Calculated properties

Crystal, Symmetry, System, Theory, Volume [Å^3/atom], observed
Zr3NbMg2C2, P-3m1, P3m1 order with 0% unlike pairs, r2SCAN, 18.4, -
MnB2, P6/mmm, -1.2% uniaxial strain along [0001], MACE-MPA-0 (machine-learned potential), 7.1, unstrained MnB2 (P6/mmm): volume = 7.93 Å³/atom (diffraction)